DFT results

DFT-PBEsol run on NaNb4O5F (P4/mmm) finished: volume = 12.8 A^3/atom
MACE-MPA-0 (machine-learned potential) run on rocksalt silicon carbide (Fm-3m) (remark: doubtful: it includes the strain energy of another functional's geometry) finished: energy difference ΔE with respect to the P3m1 phase = -19.91 meV per atom
DFT (LDA) run on cubic lead hafnate, started as Pm-3m finished: volume = 13.5 A^3/atom [experimental value: PbHfO3 (Pbam): volume = 14.10 Å³/atom (100 K, diffraction)]
DFT-r2SCAN run on pentlandite nonacobalt octasulfide finished: DOS within ~0.4 eV of E_F = 0.434 states/eV per atom
DFT-PBEsol run on M'-yttrium tantalate (P2/c) finished: average of the 8 shortest interatomic distances from the Y site = 2.354 Å
DFT-PBEsol run on CaCeCuO4 (Aem2) finished: volume = 12.5 A^3/atom
SevenNet-0 (machine-learned potential) run on Al3In2N7Sc2 (R3m) finished: elastic tensor component C44 = 95.28 GPa, Poisson's ratio from the Hill-averaged bulk and shear moduli = 0.305, v_L (polycrystal) = 7.249 km s⁻¹, transverse sound velocity v_t of the polycrystalline aggregate = 3.837 km s⁻¹, elastic Debye temperature θ_D = 580.8 K
DFT-PBE run on TiFe6Ge6 (P6/mmm) finished: largest single-site spin moment (m_max) = 1.980 μ_B [experimental value: ordered moment = 1.68 μB (for Fe, 2 K, powder neutron diffraction)]
r2SCAN+D3(BJ) run on AsF5 (I4/m) (remark: without LO-TO splitting) finished: maximum zone-center phonon frequency (no LO-TO splitting) = 774 1/cm
DFT-PBEsol run on Pb3S5SeZn3 (P3m1) finished: m_h* (harmonic average over directions) = 0.588 mₑ
PBEsol0 run on O9Sn2Sr3Zr (P-3m1) finished: computed lowest direct band-gap energy E_dir = 5.403 eV
SevenNet-0 (machine-learned potential) run on AlNTi2 MAX phase, +0.5% biaxial strain in the (10-10) plane finished: volume = 13.4 A^3/atom